Simulation summary

| Compound | Space group | System | expt. | Method | V/N [Å³/atom] |
|---|---|---|---|---|---|
| GaInP2 | Cm | -0.75% uniaxial strain along [100] | - | DFT (PBE) | 23 |
| ZnMgSe2 | Imma | - | - | AM05 | 19 |
| VFeSb | F-43m | - | - | PET-OMat-S (machine-learned potential) | 16 |
| CaWO4 | I41/a | - | volume = 13.02 Å³/atom (298 K, diffraction) | MACE-MPA-0 (machine-learned potential) | 14 |